{"compound": "GaLi5S4", "space_group": "P21/m, No. 11", "method": "DFT (r2SCAN)", "ε∞": 4.22, "ε_ion": 8.26, "refractive index (RI)": 2.05, "optical anisotropy Δn": 0.045, "sub-bandgap reflectance": 0.119, "electronic polarizability volume [Å³ per formula unit]": 20.7}
{"compound": "YbO2H2Cl", "space_group": "Pnma, No. 62", "method": "hybrid DFT (HSE06)", "ε∞": 3.29, "refractive index (RI)": 1.81, "optical anisotropy Δn": 0.059, "sub-bandgap reflectance": 0.084, "electronic polarizability volume [Å³ per formula unit]": 7.00}
{"compound": "LiBaPO4", "space_group": "P31c", "method": "hybrid DFT (HSE06)", "ε∞": 2.62, "refractive index (RI)": 1.62, "optical anisotropy Δn": 0.018, "sub-bandgap reflectance": 0.056, "electronic polarizability volume [Å³ per formula unit]": 8.26}
{"compound": "RbSbF6", "space_group": "R-3", "method": "hybrid DFT (HSE06)", "ε∞": 1.98, "refractive index (RI)": 1.41, "optical anisotropy Δn": 0.011, "sub-bandgap reflectance": 0.028, "electronic polarizability volume [Å³ per formula unit]": 7.55}
{"compound": "TiZr2Pb3O9", "space_group": "Cm, No. 8", "method": "DFT (r2SCAN)", "ε∞": 5.71, "ε_ion": 85.4, "refractive index (RI)": 2.39, "optical anisotropy Δn": 0.072, "sub-bandgap reflectance": 0.168, "electronic polarizability volume [Å³ per formula unit]": 30.7}
{"compound": "TiZn2ON2", "space_group": "Cmc21, No. 36", "method": "hybrid DFT (HSE06)", "ε∞": 5.34, "refractive index (RI)": 2.31, "optical anisotropy Δn": 0.263, "sub-bandgap reflectance": 0.157, "electronic polarizability volume [Å³ per formula unit]": 10.3}
{"compound": "spinel WNa2O4", "observed": "refractive index = 1.679 (powder, at 589 nm, grain immersion)", "method": "DFT (r2SCAN)", "ε∞": 2.73, "ε_ion": 2.91, "refractive index (RI)": 1.65, "optical anisotropy Δn": 0.000, "sub-bandgap reflectance": 0.061, "electronic polarizability volume [Å³ per formula unit]": 8.20}
{"compound": "CaSb2Te4", "space_group": "R-3m, No. 166", "method": "hybrid DFT (HSE06)", "ε∞": 16.3, "refractive index (RI)": 4.04, "optical anisotropy Δn": 0.899, "sub-bandgap reflectance": 0.364, "electronic polarizability volume [Å³ per formula unit]": 46.0}
{"compound": "V3MgO6", "space_group": "P1, No. 1", "method": "hybrid DFT (HSE06)", "ε∞": 4.91, "refractive index (RI)": 2.22, "optical anisotropy Δn": 0.243, "sub-bandgap reflectance": 0.143, "electronic polarizability volume [Å³ per formula unit]": 15.2}
{"compound": "Mg2O(SO4)", "space_group": "C2/m", "method": "hybrid DFT (HSE06)", "ε∞": 2.34, "refractive index (RI)": 1.53, "optical anisotropy Δn": 0.025, "sub-bandgap reflectance": 0.044, "electronic polarizability volume [Å³ per formula unit]": 7.42}
{"compound": "SrMnAs2O8", "space_group": "C2/m, No. 12", "method": "r²SCAN+U and HSE06", "ε∞": 3.70, "refractive index (RI)": 1.92, "optical anisotropy Δn": 0.124, "sub-bandgap reflectance": 0.100, "electronic polarizability volume [Å³ per formula unit]": 17.8, "maximum polar LO phonon wavenumber [cm^-1]": 937}
{"compound": "CaBa2Te3", "space_group": "P-3m1, No. 164", "method": "r²SCAN and r²SCAN+rVV10", "ε∞": 5.64, "ε_ion": 5.72, "refractive index (RI)": 2.37, "optical anisotropy Δn": 0.015, "sub-bandgap reflectance": 0.166, "electronic polarizability volume [Å³ per formula unit]": 34.1}
{"compound": "SbB3O6", "space_group": "C2, No. 5", "method": "DFT (r2SCAN)", "ε∞": 3.25, "ε_ion": 6.33, "refractive index (RI)": 1.80, "optical anisotropy Δn": 0.196, "sub-bandgap reflectance": 0.082, "electronic polarizability volume [Å³ per formula unit]": 11.3}
{"compound": "2H-AlP", "observed": "AlP (F-43m): electronic permittivity = 7.56; AlP (zincblende, F-43m): refractive index = 3 (298 K)", "method": "DFT (r2SCAN)", "ε∞": 7.38, "ε_ion": 2.20, "refractive index (RI)": 2.72, "optical anisotropy Δn": 0.054, "sub-bandgap reflectance": 0.213, "electronic polarizability volume [Å³ per formula unit]": 6.68}
{"compound": "V4CaO6", "space_group": "P21/m, No. 11", "method": "hybrid DFT (HSE06)", "ε∞": 18.2, "refractive index (RI)": 4.26, "optical anisotropy Δn": 4.112, "sub-bandgap reflectance": 0.384, "electronic polarizability volume [Å³ per formula unit]": 23.4}
{"compound": "AuSr2Sb", "space_group": "Fm-3m, No. 225", "method": "r²SCAN and r²SCAN+rVV10", "ε∞": 18.6, "ε_ion": 10.5, "refractive index (RI)": 4.31, "optical anisotropy Δn": 0.000, "sub-bandgap reflectance": 0.389, "electronic polarizability volume [Å³ per formula unit]": 24.5}
{"compound": "RuAg2F6", "space_group": "P42/mnm, No. 136", "method": "hybrid DFT (HSE06)", "ε∞": 2.82, "refractive index (RI)": 1.68, "optical anisotropy Δn": 0.004, "sub-bandgap reflectance": 0.064, "electronic polarizability volume [Å³ per formula unit]": 12.7}
{"compound": "C6H4Cu2N2S2", "space_group": "Ama2", "method": "hybrid DFT (HSE06)", "ε∞": 3.89, "refractive index (RI)": 1.97, "optical anisotropy Δn": 0.467, "sub-bandgap reflectance": 0.107, "electronic polarizability volume [Å³ per formula unit]": 22.7}
{"compound": "IrTiBa4O8", "space_group": "Cmmm, No. 65", "method": "hybrid DFT (HSE06)", "ε∞": 4.80, "refractive index (RI)": 2.19, "optical anisotropy Δn": 0.057, "sub-bandgap reflectance": 0.139, "electronic polarizability volume [Å³ per formula unit]": 28.7}
{"compound": "Sc2Ba3TeO9", "space_group": "P63mc, No. 186", "method": "DFT (r2SCAN)", "ε∞": 3.97, "ε_ion": 19.5, "refractive index (RI)": 1.99, "optical anisotropy Δn": 0.012, "sub-bandgap reflectance": 0.110, "electronic polarizability volume [Å³ per formula unit]": 26.0}
{"compound": "AlCs3O3", "space_group": "P21/c, No. 14", "method": "DFT (r2SCAN)", "ε∞": 3.10, "ε_ion": 7.99, "refractive index (RI)": 1.76, "optical anisotropy Δn": 0.043, "sub-bandgap reflectance": 0.076, "electronic polarizability volume [Å³ per formula unit]": 16.3}
{"compound": "CuPt-ordered Ga2AsP", "space_group": "R3m, No. 160", "method": "DFT (r2SCAN)", "ε∞": 10.3, "ε_ion": 2.02, "refractive index (RI)": 3.21, "optical anisotropy Δn": 0.003, "sub-bandgap reflectance": 0.276, "electronic polarizability volume [Å³ per formula unit]": 15.5}
{"compound": "NH4BePO4", "space_group": "Pna21", "method": "hybrid DFT (HSE06)", "ε∞": 2.43, "refractive index (RI)": 1.56, "optical anisotropy Δn": 0.020, "sub-bandgap reflectance": 0.047, "electronic polarizability volume [Å³ per formula unit]": 7.11}
{"compound": "ZnAg2F5", "space_group": "Cc, No. 9", "method": "hybrid DFT (HSE06)", "ε∞": 6.27, "refractive index (RI)": 2.50, "optical anisotropy Δn": 1.175, "sub-bandgap reflectance": 0.184, "electronic polarizability volume [Å³ per formula unit]": 16.5}
{"compound": "GaTlTe2", "space_group": "I4/mcm, No. 140", "method": "hybrid DFT (HSE06)", "ε∞": 11.2, "refractive index (RI)": 3.35, "optical anisotropy Δn": 0.149, "sub-bandgap reflectance": 0.292, "electronic polarizability volume [Å³ per formula unit]": 22.6}
{"compound": "Ni2La3BaO8", "space_group": "Amm2, No. 38", "method": "r²SCAN+U and PBEsol+U", "remark": "has imaginary modes", "ε∞": 10.5, "refractive index (RI)": 3.23, "optical anisotropy Δn": 1.204, "sub-bandgap reflectance": 0.278, "electronic polarizability volume [Å³ per formula unit]": 34.6, "maximum polar LO phonon wavenumber [cm^-1]": 655}
{"compound": "AgSrSeF", "space_group": "P4/nmm, No. 129", "method": "DFT (r2SCAN)", "ε∞": 5.10, "ε_ion": 10.1, "refractive index (RI)": 2.26, "optical anisotropy Δn": 0.262, "sub-bandgap reflectance": 0.149, "electronic polarizability volume [Å³ per formula unit]": 11.1}
{"compound": "Mo4SrBa3O16", "space_group": "P1, No. 1", "method": "DFT (r2SCAN)", "ε∞": 3.40, "ε_ion": 6.07, "refractive index (RI)": 1.84, "optical anisotropy Δn": 0.005, "sub-bandgap reflectance": 0.088, "electronic polarizability volume [Å³ per formula unit]": 41.3}
{"compound": "InMn2AgTe4", "space_group": "I-42m, No. 121", "method": "hybrid DFT (HSE06)", "ε∞": 7.11, "refractive index (RI)": 2.67, "optical anisotropy Δn": 0.004, "sub-bandgap reflectance": 0.207, "electronic polarizability volume [Å³ per formula unit]": 41.0}
{"compound": "elpasolite ScNaK2F6", "method": "DFT (r2SCAN)", "remark": "has imaginary modes", "ε∞": 2.03, "refractive index (RI)": 1.43, "optical anisotropy Δn": 0.000, "sub-bandgap reflectance": 0.031, "electronic polarizability volume [Å³ per formula unit]": 9.17, "maximum polar LO phonon wavenumber [cm^-1]": 584}
{"compound": "RhY3O6", "space_group": "R-3, No. 148", "method": "DFT (r2SCAN)", "ε∞": 4.57, "ε_ion": 7.66, "refractive index (RI)": 2.14, "optical anisotropy Δn": 0.069, "sub-bandgap reflectance": 0.131, "electronic polarizability volume [Å³ per formula unit]": 17.7}
{"compound": "HfAg2BaF8", "space_group": "P2/m, No. 10", "method": "hybrid DFT (HSE06)", "ε∞": 2.37, "refractive index (RI)": 1.54, "optical anisotropy Δn": 0.030, "sub-bandgap reflectance": 0.045, "electronic polarizability volume [Å³ per formula unit]": 14.6}